Compound; Space group; System; Method; Remark; V/N [Å^3/atom]; experimental value
PdIn; Pm-3m; -; PET-MAD-S 1.6 (machine-learned potential); -; 18; -
VBa2O4; I4/mmm, tetragonal; -; r2SCAN; -; 15; -
ordered Mg0.5Zn0.5S0.875Se0.125; P3m1, trigonal; -3% biaxial strain in the (10-10) plane; HSE06; -; 21; -
CrWO6; P4/nmm, tetragonal; at 15 GPa; CHGNet 0.3.0 (machine-learned potential); -; 13; -
tetragonal calcium titanate; -; -; SOGGA11; -; 12; volume 11.76 Å³/atom (298 K, diffraction)
InAg2AuLa4; R-3m, rhombohedral; -; r2SCAN; -; 28; -
V2SrO5; Pmmn, orthorhombic; -; MACE-MPA-0 (machine-learned potential); -; 14; -
Ti2HfGeO8; Cmmm, orthorhombic; -; PBEsol; -; 11; -
Fe5CoNi2; I4/mmm; -1% biaxial strain in the (001) plane; MACE-MPA-0 (machine-learned potential); -; 12; -
ZnAu5; P-62m, hexagonal; -1.5% uniaxial strain along [0001]; PET-OMat-S (machine-learned potential); -; 17; -
ZnCuIrCo; F-43m, cubic; -; PET-OMat-S (machine-learned potential); -; 13; -
Pt2Ni; Cmmm, orthorhombic; -; r2SCAN; doubtful: two programs disagree under PBEsol; 14; -
PdNiCuSn; Pmmm; -; optB86b-vdW; -; 14; -
ordered Hf0.5Zr2.5Ti2Mn3; Amm2, orthorhombic; -; PBE; -; 17; -
Pd8Ru; I4/mmm, tetragonal; -; PET-OMat-S (machine-learned potential); -; 15; -
SnBa; P63/mmc, hexagonal; -; MACE-MPA-0 (machine-learned potential); -; 43; SnBa (Cmcm): volume 38.53 Å³/atom (diffraction)
NiCo3Ir; Imm2, orthorhombic; +2% biaxial strain in the (010) plane; PBEsol; -; 11; -
trinickel phosphide; I-4, tetragonal; -1.2% uniaxial strain along [001]; PBEsol; -; 11; unstrained Ni3P (I-4): volume 10.98 Å³/atom (diffraction)
ordered Sc3Al0.5Ga0.5O; Fmmm, orthorhombic; -0.5% uniaxial strain along [010]; MACE-MPA-0 (machine-learned potential); -; 17; -
ordered Ga0.75Al0.25Sb0.25As0.75; P3m1, trigonal; -; BEEF-vdW; -; 26; -
Ni7Sn; P-6m2; -2.4% biaxial strain in the (0001) plane; SevenNet-0 (machine-learned potential); -; 11; -
Ni2Mg2Si3; C2/m, monoclinic; +2% uniaxial strain along [100]; PBEsol; -; 14; -
AlZnCu4; C2/m, monoclinic; -; r2SCAN; doubtful: it relaxed to a cell whose proportions differ from the given one's by over 8%; 12; -
Mo3NbSc2; R-3m, rhombohedral; -; HSE06; -; 18; -